First-principles data

Crystal, Space group, System, Theory, Remark, Computed band gap [eV], experiment
TaMoRhCu5, Cm, 2 + 2 superlattice, DFT-LDA, -, 0.00, -
CoRuHfSc, P4mm, -, AM05, -, 0.00, -
Ba₂Sr₂SbBiO, I4mm, superlattice period 1 + 1, DSH, -, 1.16, -
AmOBr, P4/nmm, -, LDA+U, -, 1.66, -
AgC₂N₃, Cmcm, -, rev-vdW-DF2, doubtful: two programs disagree under rev-vdW-DF2, 2.63, -
SnGeO4, Cmmm, -, PBE0-1/3, -, 4.54, -
ordered Zr₀.₅Ti₀.₅Nb₂Cd, Pmmm, superlattice period 2 + 2, r2SCAN+D3(BJ)-ATM, -, 0.00, -
ordered BaZr₀.₅Ti₀.₅O₃, P4/mmm, superlattice period 1 + 1, HSE, -, 3.33, "BaZr0.5Ti0.5O3 (alloy, Pm-3m): band gap = 3.3 eV (diffuse reflectance)"
W₃Ta, Immm, -, r²SCAN, -, 0.00, -
ordered Nb₃Te₀.₅S₀.₅, Pm3̄, superlattice period 1 + 1, HSE, -, 0.00, -
Y2RuZnC, P4/mmm, -, PBEsol+DMFT, -, 0.00, -
CoGe₂, I4/mcm, -, mBEEF, -, 0.00, "CoGe2 (phase not stated): band gap = 0 eV (metallic, no gap)"
Hf4Cr2ZnCd, Pmmm, 2 + 2 superlattice, HSE, -, 0.00, -
Ti₂PSe₂, -, "nanosheet, parallel-stacked bilayer, Se on top of Se", DFT-LDA, -, 0.00, -
GeBiSe, C2/m, -, HSE06+D3(BJ), -, 0.29, -
SnZnO₃, -, nanosheet, HSE06+D3(BJ), -, 0.30, -
LaVN2, P4/mmm, -, HSE, -, 0.00, -
Nb₂GaScO₈, P1̄, superlattice period 2 + 2, r2SCANh, -, 4.72, -
YLuNb2O8, P-1, 2 + 2 superlattice, HSE, -, 5.28, -
ordered Cu₂GeSe₁.₅S₁.₅, Pmm2, superlattice period 2 + 2, vdW-DF, -, 0.00, -
Y3CdN, P4/mmm, -, HSE, -, 0.00, -
Ti2Ta2NbWCo2, P-4m2, 1 + 1 superlattice, r²SCAN, -, 0.00, -
RuVTa₂, P4/mmm, -, PBEsol+DMFT, -, 0.00, -
PdCoSi₂, P2₁/m, superlattice period 1 + 1, SOGGA, -, 0.00, -
Ba₂CPNBr₂, Cm, -, evGW0@r2SCAN, -, 4.72, -
Ga₂AlIr₂YLa, Cm, superlattice period 1 + 1, HSE12s, -, 0.00, -
ordered Zr₀.₅Ti₀.₅TaV₂Ge₂, Pmm2, superlattice period 1 + 1, r²SCAN, -, 0.00, -
BiAuSr, P6₃mc, -, WC, -, 0.00, -
GaRbAsH, P6₃mc, -, HSE, -, 1.76, -
WPtSe₄, R3̄m, superlattice period 1 + 1, vdW-DF3-opt1, -, 0.00, -
Ni₃PtFeMn, Pmmm, superlattice period 1 + 1, GGA-PBEsol, -, 0.00, -
ordered AgZn₀.₅Cd₀.₅In₀.₅Ga₀.₅, Pm, superlattice period 2 + 2, r2SCAN+SOC, -, 0.00, -